First-principles data

Task: estimate the r²SCAN result for cubic nickel ditelluride (NiTe₂) [No. 205].
Answer: computed band gap Eg 0.0 eV
Experimentally, NiTe2 (P-3m1) has a band gap of 0 eV (a metal, no gap).